Computed values

r²SCAN gives a neutral N vacancy defect (VN) in FeSr2N2 (space group P-1) a change in net spin moment caused by a single vacancy of 1 μB.

r²SCAN+rVV10 gives U8NbSb8Te7 (space group I4mm) a density of 9.31 g cm⁻³, a signed distance to the hull of all other phases (positive above) of 204 meV/atom, a cohesive energy Ec of 4.62 eV atom⁻¹ and a total density of states (TDOS) at EF of 0.48 per eV per atom.

HSE06+D3 gives InScS3 (space group I4_1/amd) a magnetic moment per atom of 0.00 μB/atom.

r²SCANh predicts that SnTi8Ca7Te8O48 (space group P312) has a calculated band gap of 2.13 eV.

the study of a defect (r²SCAN+rVV10, against HSE06's band edges, with one trapped carrier's self-interaction removed) gives Ag in an interstitial position (Ag_i) in CdMg2SeS2 (space group Cmc2_1) a ΔHf of the defect at EF = E_VBM + Eg/2 in its most favorable growth limit of 1.09 eV and an interstitial E_f at EF = Eg/2 (elemental chemical potential) of 1.09 eV.

DD-RSH-CAM gives Ti2Sc2O7 (space group C2/m) a calculated smallest vertical gap relative to the band gap Eg, both from DD-RSH-CAM of 0.11 eV.

GGA-PBEsol gives Zn2AuGd (space group Cmcm) a magnetic moment per atom of 1.81 μB/atom.

r²SCAN gives the (31-1) face of Zn16Si16Sb31As (space group C2) (remark: may be polar) a surface energy γ of 0.70 J/m^2.

r²SCAN+U+rVV10 gives MnCa2F6 (space group I4/mmm) an atomic volume of 12.6 Å³ per atom.

r²SCAN predicts that In3Y9N2 (space group P-3m1) (remark: the magnetic order is undecided) has a magnetic moment per atom of 0.13 μB/atom.

r²SCAN predicts that Zr3Cs2Te6 (space group C2/m) has an atomic volume of 37.1 Å³ per atom.

r²SCAN predicts that AcNaS2 (space group R-3m) has a ΔHf of -2.10 eV atom⁻¹.

GGA-PBEsol predicts that Ta2Cr3Si (space group P63/mmc) has a density of 11.29 g cm⁻³, a signed distance to the hull of all other phases (positive above) of -71 meV/atom and a total density of states (TDOS) at EF of 0.40 per eV per atom.

r²SCAN gives Fe2Mn13 (space group P-1) a magnetic moment per atom of 0.00 μB/atom.

the study of doping limits (r²SCAN+rVV10, against HSE06's band edges) gives ThTiO4 (space group I41/a) a p-type dopability limit above the valence band edge of 1.35 eV and an n-type pinning energy below the CBM of 0.72 eV.

r²SCAN gives a neutral Cr vacancy defect (VCr) in CrGaY2O6 (space group P2_1/c) a change in net spin moment caused by a single vacancy of -6 μB.

PET-MAD, by classical dynamics predicts that TaSi (space group Immm) (temperature: 1600) has a linear thermal expansivity α averaged over 300–1600 K in MD with a foundation potential of 6.5 ×10⁻⁶ K⁻¹.

r²SCAN gives ZnCu2GeTe3S (space group Cm) a shear elastic modulus of 28 GPa and a Young's modulus of 73 GPa.

HSE06 predicts that Sn3Bi2O9 (space group P6_3/m) has a calculated band gap of 3.98 eV.

r²SCAN gives the (112) face of AlZn2Ag2 (space group C2/c) (remark: on (112), C next to Zn, O to Al and Zn) a DFT-r2SCAN reaction barrier for CO2 dissociation from the adsorbed molecular precursor of 0.45 eV, an energy barrier for dissociating gaseous CO2 on the surface (r²SCAN) of 0.352 eV, an EFS(CO2 dissociation, adjacent fragments, r²SCAN) of 0.09 eV and an energy of the CO2 dissociation transition state with the r2SCAN functional of 0.35 eV.

r²SCAN+rVV10 predicts that ScAgSe2 (space group R3m) has a ΔHf of -1.26 eV atom⁻¹.

r²SCAN predicts that wolframite indium orthoniobate has an atomic volume of 12.1 Å³ per atom. When it is measured, the volume is 11.96 Å³/atom (diffraction).

r²SCAN gives RbNaS2O7 (space group P-1) a ΔHf of -1.78 eV atom⁻¹.

r²SCAN gives the (11-20) face of In4CdAs4S (space group R3m) a surface energy γ of 0.54 J/m^2.